Simulation summary

| Formula | Symmetry | Case | Theory | Remark | Result | experiment |
|---|---|---|---|---|---|---|
| hexagonal Y5GaN6 | P-6m2 | - | AM05 | - | CBM effective mass 0.36 m₀ | - |
| t-ZrO2 | - | at a pressure of 2.5 GPa | PET-OMat-S+D3(BJ) (machine-learned potential) | without LO-TO splitting | highest phonon wavenumber at q = 0 (without LO–TO splitting) 647 cm-1 | ZrO2 (tetragonal, P42/nmc) at ambient pressure: highest zone-centre phonon = 648 cm⁻¹ (powder, Raman spectroscopy) |
| CaCu5-type YCo5 | - | under uniaxial strain of -2.25% in the [0001] direction, other dimensions fixed | DFT (PBEsol) | - | average nearest-neighbor distance 2.430 Å; minimum first-shell coordination distance d_min of Y 2.787 Å; maximum distance from Y to its first-shell neighbors 3.074 Å | - |
| SiSn | Pmma | - | B3LYP | doubtful: the step to a band edge, which was taken from another method's bands, may not hold here | calculated minimum direct energy gap 0.916 eV | - |
| YB12 | Fm-3m | on the lattice of ZrB12 | revPBE | doubtful | DOS within ~0.4 eV of EF 0.073 states/eV per atom | - |
| rutile GeO2 | P42/mnm | - | DFT (PBE) | - | D_calc 5.945 g/cm^3; average nearest-neighbor distance 1.899 Å; a-axis lattice constant 4.485 Å; cell parameter along the c axis 2.905 Å; mean bond length between the Ge site and its 6 nearest neighbours 1.916 Å | density = 6.28 g/cm³ (argutite, from X-ray cell), a = 4.395, c = 2.859 Å (rutile) |
| monoclinic ordered Hf0.25Ti0.75O2 | Cm | (001) biaxial strain, ε = -3.6% | PET-MAD-S 1.6+D3(BJ) (machine-learned potential) | - | volume per atom 12.0 Å3/atom | - |
| TiN | Fm-3m | on the lattice of HfN | DFT (PBEsol) | - | DOS within ~0.2 eV of EF 0.529 states/eV per atom; avg. Fermi velocity vF 5.962 10⁵ m/s; Hill shear modulus 107.8 GPa; VRH Young's modulus 248.4 GPa; C11 221.3 GPa; C12 67.60 GPa | unstrained TiN (cubic, Fm-3m): shear modulus = 192 GPa, Young's modulus = 370 GPa |